Calculated properties

A-type Y2O3 in P-3m1, +1.6% biaxial strain in the (0001) plane | DFT-PBEsol (remark: without LO-TO splitting) | highest Γ-point phonon frequency: 481 cm-1 [measured: unstrained Y2O3 (Ia-3): highest zone-centre phonon 592 cm⁻¹ (powder, Raman)]
GaZn2SbSO5 in #1 | DFT-PBEsol | formation energy from the elements: -1.29 eV/atom
GaSc2Al3N6 in #156 | DFT-r2SCAN | direction-averaged hole mass mh (harmonic mean): 0.666 m_e | isotropic shear modulus μ (Hill approximation): 169.4 GPa | Young's modulus (Voigt–Reuss–Hill average): 412.7 GPa | C11: 504.6 GPa | C12: 135.9 GPa
TaTiSi in P-62m | DFT-r2SCAN | volume per atom: 15.6 A^3/atom
Zr7Au in #123 | mBEEF | density of states within about 0.2 eV of the Fermi energy: 1.214 states/eV per atom
SnSi2 in C2/m | DFT-r2SCAN | crystallographic density Dx: 3.956 g/cc | mean nearest-neighbor separation: 2.429 Å | unit-cell edge length a: 13.54 Å | b lattice parameter: 4.103 Å | c-axis lattice parameter: 5.837 Å | β (conventional cell): 115.1 deg
Y3HfAl8 in #156, keeping the Sc3HfAl8 lattice | DFT-PBEsol | ρab (phonon-limited, 300 K): 28.42 μΩ·cm | ρc (phonon-limited, 300 K): 39.40 μΩ·cm | dimensionless electron–phonon coupling λel-ph: 0.300 | mean free path le of conduction electrons at room temperature: 7.323 nm
Cs2O8IBr in #119 | DFT-HSE06 | calculated minimum vertical band gap: 4.640 eV
YCuPb5 in #123 | DFT-r2SCAN (remark: without LO-TO splitting) | highest Γ-point phonon frequency: 116 cm-1
α-Sn in #227, +1% (110) biaxial strain | mBEEF | density of states within about 0.2 eV of the Fermi energy: 0.053 states/eV per atom | strain-induced change in total energy: 1.485 meV atom⁻¹ | mean biaxial stress (tension positive): 0.656 GPa
K4HClBr2 in #10, +2.25% (001) biaxial strain | M06-SX | calculated minimum vertical band gap: 5.123 eV
Cu3SbSe4 in #215, keeping the Cu3AsSe4 lattice | DFT-PBEsol | density of states within about 0.2 eV of the Fermi energy: 0.308 states/eV per atom
NbSi in #62 | DFT-r2SCAN | density of states within about 0.2 eV of the Fermi energy: 0.514 states/eV per atom
ordered Sn0.25Ge0.75 in #8 | DFT-PBEsol | volume per atom: 25.6 A^3/atom
InGa2AlSb4 in #38 | DFT-PBEsol | volume per atom: 30.2 A^3/atom
InGa4Sb5 in I-4m2 | DFT-PBEsol | C44: 34.82 GPa | Voigt-Reuss-Hill Poisson ratio ν_VRH: 0.263 | empirical-model Hv: 4.181 GPa | longitudinal wave velocity of the polycrystalline aggregate: 3.923 km/s | transverse elastic wave velocity in the polycrystal: 2.223 km/s | elastic Debye temperature θD: 237.6 K